Calculated properties

Formula; Space group; System; Functional; Remark; Atomic volume [Å³/atom]; measured
KHgCl3; Pm-3m; -; optB88-vdW; -; 30; -
AlTaO4; Cmc21; -1.5% uniaxial strain along [001]; GGA-PBE; -; 12; unstrained AlTaO4 (C2/m): volume = 11.73 Å³/atom (diffraction)
InGaTe2; I222; +1% biaxial strain in the (100) plane; PET-OMat-S (machine-learned potential); -; 32; -
8H-SZn; -; -; GGA-PBE; -; 20; volume = 19.71 Å³/atom (8-layer polytype, diffraction)
Ga₂Gd₂Ge₅; C2/m; -; PBE+U; -; 21; -
Al₂FeRh; Fm3̄m; -; GGA-PBEsol; -; 12; -
Fe₂Pt₃; R3̄m; ferromagnetic (112̄0) sheets with alternating magnetization; rev-vdW-DF2; -; 14; -
AlGaN₂; P4/mmm; -3% [001] uniaxial strain; LDA; -; 9; -
Cd2MoC2; Imm2; -; MACE-MPA-0 (machine-learned potential); -; 19; -
ReRu4Ir3; P3m1; -3% biaxial strain in the (11-20) plane; MACE-MPA-0 (machine-learned potential); -; 14; -
3R-MoSSe; -; +3% [112̄0] uniaxial strain; GFN1-xTB (tight binding); -; 19; -
GeN₂OSi; Cm; (001) plane strained biaxially by -1.5%; PET-OMat-S (machine-learned potential); -; 13; -
Au₃CuSn₄; P3̄m1; (0001) plane strained biaxially by +1%; PET-OMat-S (machine-learned potential); -; 23; -
Sc5Al2N7; R-3m; +1% uniaxial strain along [0001]; PET-MAD-S 1.6 (machine-learned potential); -; 10; -
TaWMo2Se8; Pmm2; +2% biaxial strain in the (010) plane; GFN1-xTB (tight binding); -; 20; -
Ag₂Br₄Cl₂Sn; I4/mmm; -; MACE-MPA-0 (machine-learned potential); doubtful: it relaxed to a cell whose proportions differ from the given one's by over 8%; 29; -
WZ AsIn; -; -; SevenNet-0+D3(BJ) (machine-learned potential); -; 28; AsIn (F-43m): volume = 27.79 Å³/atom (diffraction)
C₅GeSi₄; R3m; -; LDA; -; 10; -
Hf2ZrSe5Te; Cm; +3% biaxial strain in the (100) plane; PBE+D3(BJ); -; 26; -
CRe₃; Cmcm; 6 GPa; GGA-PBE; -; 12; -
MoSe₄W; P6̄m2; (0001) plane strained biaxially by +3%; PET-OMat-S+D3(BJ) (machine-learned potential); -; 21; -
In2Ge2O7; Fd-3m; -1% biaxial strain in the (001) plane; LDA; -; 10; unstrained In2Ge2O7 (C2/m): volume = 12.54 Å³/atom (diffraction)
Ti2WMoSi4; Pmm2; -3% biaxial strain in the (001) plane; MACE-MPA-0 (machine-learned potential); doubtful: it relaxed to a cell whose proportions differ from the given one's by over 8%; 15; -
CoNiSi₂; Pmc2₁; -; GGA-PBE; -; 12; -